{"compound": "RhZn₂Ga", "space_group": "P6₃/mmc, No. 194", "method": "BLYP", "density of states within about 0.2 eV of the Fermi energy [states/eV per atom]": 0.461}
{"compound": "beta-MoGe₂", "system": "uniaxial strain ∥ [100]: -1.2%", "method": "MS-PBEl", "density of states within about 0.2 eV of the Fermi energy [states/eV per atom]": 0.192, "⟨v_F⟩ [10⁵ m/s]": 4.081, "strain energy [meV atom⁻¹]": 2.085, "stress along the uniaxial loading direction (positive for tension) [GPa]": -3.512}
{"compound": "Sn2TaSe4Te2", "space_group": "C2/m", "system": "-0.5% biaxial strain in the (001) plane", "method": "MS-B86bl", "density of states within about 0.2 eV of the Fermi energy [states/eV per atom]": 0.479}
{"compound": "ordered Sn₀.₂₅Si₀.₂₅Ge₀.₅", "space_group": "R3m, No. 160", "system": "+3% equibiaxial strain in (0001), other strain components zero", "method": "HSE06 hybrid DFT", "density of states within about 0.2 eV of the Fermi energy [states/eV per atom]": 0.019}
{"compound": "Ag₂Zr₂Zn", "space_group": "I4/mmm, No. 139", "method": "DFT (PBEsol)", "density of states within about 0.2 eV of the Fermi energy [states/eV per atom]": 0.878, "directionally averaged bare plasma frequency [eV]": 4.879, "ab-plane unscreened plasma frequency [eV]": 5.176, "ω_p ∥ c [eV]": 4.223, "mean ρ_0 × λ over crystal directions [10⁻¹⁶ Ω m²]": 9.463, "(ρλ)_ab [10⁻¹⁶ Ω m²]": 8.288}
{"compound": "MnOsAl", "space_group": "P4/nmm, No. 129", "system": "uniaxial strain ∥ [100]: +2%", "method": "MS2", "density of states within about 0.2 eV of the Fermi energy [states/eV per atom]": 0.743}
{"compound": "AlGeS2", "space_group": "R-3m", "method": "OFR2", "density of states within about 0.2 eV of the Fermi energy [states/eV per atom]": 0.205, "⟨v_F⟩ [10⁵ m/s]": 7.167}
{"compound": "SrRhGeSi₂", "space_group": "I4mm, No. 107", "method": "AM05", "density of states within about 0.2 eV of the Fermi energy [states/eV per atom]": 0.373}
{"compound": "ZrNi₄Sn", "space_group": "F4̄3m, No. 216", "method": "LDA (VWN)", "density of states within about 0.2 eV of the Fermi energy [states/eV per atom]": 0.988}
{"compound": "Zr₃Ti₃SiAs₂", "space_group": "P6̄2m, No. 189", "method": "MS-PBEl", "density of states within about 0.2 eV of the Fermi energy [states/eV per atom]": 0.385}
{"compound": "WC-type MoP", "system": "-1% biaxial strain parallel to (112̄0)", "method": "HSE06 hybrid DFT", "density of states within about 0.2 eV of the Fermi energy [states/eV per atom]": 0.290, "⟨v_F⟩ [10⁵ m/s]": 7.845, "strain energy [meV atom⁻¹]": 4.852, "mean in-plane stress (negative in compression) [GPa]": -5.531}
{"compound": "CoPd2In2", "space_group": "P3m1", "method": "optPBE-vdW", "density of states within about 0.2 eV of the Fermi energy [states/eV per atom]": 0.930, "spin polarization P close to the Fermi level [%]": -48.19, "maximum local spin moment [μB]": 1.255}
{"compound": "Sc₃Pd₂Zn", "space_group": "P4/mmm, No. 123", "method": "HISS", "density of states within about 0.2 eV of the Fermi energy [states/eV per atom]": 0.401, "Hill shear modulus [GPa]": 47.12, "polycrystalline Young's modulus (Hill) [GPa]": 122.4, "c11 [GPa]": 161.0, "c12 [GPa]": 82.65, "c13 [GPa]": 66.68}
{"compound": "CaCuO2", "space_group": "P4/mmm", "system": "+2% uniaxial strain along [100], other dimensions held", "method": "rev-vdW-DF2", "density of states within about 0.2 eV of the Fermi energy [states/eV per atom]": 0.186, "⟨v_F⟩ [10⁵ m/s]": 6.487, "strain energy [meV atom⁻¹]": 4.217, "stress along the uniaxial loading direction (positive for tension) [GPa]": 5.462}
{"compound": "Fe3Ge", "space_group": "Fm-3m", "system": "+1.2% uniaxial strain along [111]", "method": "r²SCAN+rVV10", "density of states within about 0.2 eV of the Fermi energy [states/eV per atom]": 0.773, "⟨v_F⟩ [10⁵ m/s]": 3.620, "spin polarization P close to the Fermi level [%]": -50.41, "maximum local spin moment [μB]": 2.701, "strain energy [meV atom⁻¹]": 1.164, "stress along the uniaxial loading direction (positive for tension) [GPa]": 2.778, "experiment": "unstrained Fe3Ge (Pm-3m): ordered moment = 2.2 μB (for Fe, by magnetisation measurements)"}
{"compound": "Hf₄CN₃", "space_group": "I4/mmm, No. 139", "method": "r²SCAN+rVV10+SOC", "density of states within about 0.2 eV of the Fermi energy [states/eV per atom]": 0.242}
{"compound": "ScMoV4", "space_group": "F-43m", "system": "on the lattice of ScMoCr4", "method": "OFR2", "density of states within about 0.2 eV of the Fermi energy [states/eV per atom]": 1.656}
{"compound": "AuCu₅Ga₂", "space_group": "I4/mmm, No. 139", "method": "r2SCAN meta-GGA", "density of states within about 0.2 eV of the Fermi energy [states/eV per atom]": 0.289}
{"compound": "ZrNb₂WP₄", "space_group": "Pmm2, No. 25", "system": "lattice parameters set to TaNb₂WP₄ values", "method": "r²SCAN+SOC", "density of states within about 0.2 eV of the Fermi energy [states/eV per atom]": 0.334}
{"compound": "LuTaAs₂", "space_group": "P6₃/mmc, No. 194", "method": "r²SCAN+rVV10", "density of states within about 0.2 eV of the Fermi energy [states/eV per atom]": 0.051}
{"compound": "Ru", "space_group": "Pm3̄n, No. 223", "method": "HSE06 hybrid DFT", "density of states within about 0.2 eV of the Fermi energy [states/eV per atom]": 0.707}
{"compound": "AgCu₇", "space_group": "Fm3̄m, No. 225", "method": "PBEsol+SOC", "density of states within about 0.2 eV of the Fermi energy [states/eV per atom]": 0.317}
{"compound": "TaWAs₂", "space_group": "Imm2, No. 44", "system": "lattice parameters set to TaNbAs₂ values", "method": "r2SCAN meta-GGA", "density of states within about 0.2 eV of the Fermi energy [states/eV per atom]": 0.362, "⟨v_F⟩ [10⁵ m/s]": 4.823}
{"compound": "Ag2Si", "space_group": "R-3m", "system": "on the lattice of Li2Si", "method": "r2SCAN meta-GGA", "density of states within about 0.2 eV of the Fermi energy [states/eV per atom]": 0.218, "directionally averaged bare plasma frequency [eV]": 5.782, "ab-plane unscreened plasma frequency [eV]": 6.432, "ω_p ∥ c [eV]": 4.188, "mean ρ_0 × λ over crystal directions [10⁻¹⁶ Ω m²]": 14.87, "(ρλ)_ab [10⁻¹⁶ Ω m²]": 12.00}
{"compound": "Ca2N2S", "space_group": "C2/c", "system": "+0.8% uniaxial strain along [010]", "method": "DFT (PBEsol)", "density of states within about 0.2 eV of the Fermi energy [states/eV per atom]": 0.507, "strain energy [meV atom⁻¹]": 0.248, "stress along the uniaxial loading direction (positive for tension) [GPa]": 0.540}
{"compound": "CoNi₂Ga", "space_group": "P4/mmm, No. 123", "method": "HSE06 hybrid DFT", "density of states within about 0.2 eV of the Fermi energy [states/eV per atom]": 0.322, "spin polarization P close to the Fermi level [%]": -17.96, "maximum local spin moment [μB]": 2.065}
{"compound": "BaPtAu₄", "space_group": "Cmmm, No. 65", "method": "DFT (PBEsol)", "density of states within about 0.2 eV of the Fermi energy [states/eV per atom]": 0.286}
{"compound": "HfZrSe3Te", "space_group": "P3m1", "system": "-1.5% uniaxial strain along [1-100]", "method": "HSE06+D3(BJ)", "density of states within about 0.2 eV of the Fermi energy [states/eV per atom]": 0.130, "strain energy [meV atom⁻¹]": 1.897, "stress along the uniaxial loading direction (positive for tension) [GPa]": -1.675}
{"compound": "LaPdBi₂", "space_group": "P4/nmm, No. 129", "method": "TASK", "density of states within about 0.2 eV of the Fermi energy [states/eV per atom]": 0.591}
{"compound": "Y₂Cu₃Zn", "space_group": "R3̄m, No. 166", "system": "lattice parameters set to Y₂Ir₃Zn values", "method": "r2SCAN meta-GGA", "density of states within about 0.2 eV of the Fermi energy [states/eV per atom]": 0.613, "directionally averaged bare plasma frequency [eV]": 4.556, "ab-plane unscreened plasma frequency [eV]": 4.245, "ω_p ∥ c [eV]": 5.123, "mean ρ_0 × λ over crystal directions [10⁻¹⁶ Ω m²]": 12.23, "(ρλ)_ab [10⁻¹⁶ Ω m²]": 13.73}
{"compound": "TaMo₂Mn", "space_group": "Immm, No. 71", "method": "HSE06 hybrid DFT", "density of states within about 0.2 eV of the Fermi energy [states/eV per atom]": 0.429, "⟨v_F⟩ [10⁵ m/s]": 7.523, "Hill shear modulus [GPa]": 126.7, "polycrystalline Young's modulus (Hill) [GPa]": 327.4, "Poisson's ratio (Voigt–Reuss–Hill average)": 0.292, "speed of sound (longitudinal, polycrystalline) [km/s]": 6.014}
{"compound": "BiSbAs₂", "space_group": "R3m, No. 160", "system": "uniaxial strain ∥ [11̄00]: -0.5%", "method": "rVV10", "density of states within about 0.2 eV of the Fermi energy [states/eV per atom]": 0.177, "strain energy [meV atom⁻¹]": 0.133, "stress along the uniaxial loading direction (positive for tension) [GPa]": -0.287}